DFT results

crystal, symmetry, case, theory, volume [Å³/atom], observed
LiPb₂NdS₄ (lithium lead neodymium sulfide), Cmmm, -, r²SCAN+rVV10, 24.6, -
ScRh₃B₂ (scandium rhodium boride), P6₂22, no spin, r2SCAN, 12.3, -
ordered Na₂.₅Li₀.₅Bi, R3̄m, -, r²SCAN+rVV10, 26.2, -
RbBiTi₂O₆ (rubidium bismuth titanium oxide), Pm, -, LDA, 12.1, -
H₃BO₃ (boric acid), P1̄, -, r²SCAN+rVV10, 8.6, "H3BO3 (P32): volume = 9.79 Å³/atom (297 K, diffraction)"
alpha-sodium metavanadate, C2/c, -, r2SCAN, 13.8, NaVO3 (Cc): volume = 13.74 Å³/atom (diffraction)
ScOCl (scandium oxychloride), Pmmn, -, r2SCAN, 19.2, -
Li₂RuF (lithium ruthenium fluoride), R3̄m, -, r2SCAN, 10.7, -
NaInO₄H₄, P1, -, PBEsol, 9.5, -
K2Be2TeS4, Cmcm, -, r²SCAN+rVV10, 23.3, -
Cs₃AsO₄ (cesium arsenate), I4̄2m, -, r2SCAN, 24.4, Cs3AsO4 (Pnma): volume = 23.30 Å³/atom (diffraction)
PtCu3H, Pm-3m, -, r2SCAN, 10.4, -
CuRhO₂ (copper rhodium oxide), P6₃/mmc, -, r2SCAN, 11.7, CuRhO2 (R-3m): volume = 11.71 Å³/atom (diffraction)
NaPd₃SnSi (sodium palladium tin silicide), Imm2, -, r2SCAN, 18.4, -
NaCu2S2, R3m, -, r2SCAN, 17.3, -
ScPtP (scandium platinum phosphide), P6₃mc, -, r²SCAN+rVV10, 16.8, -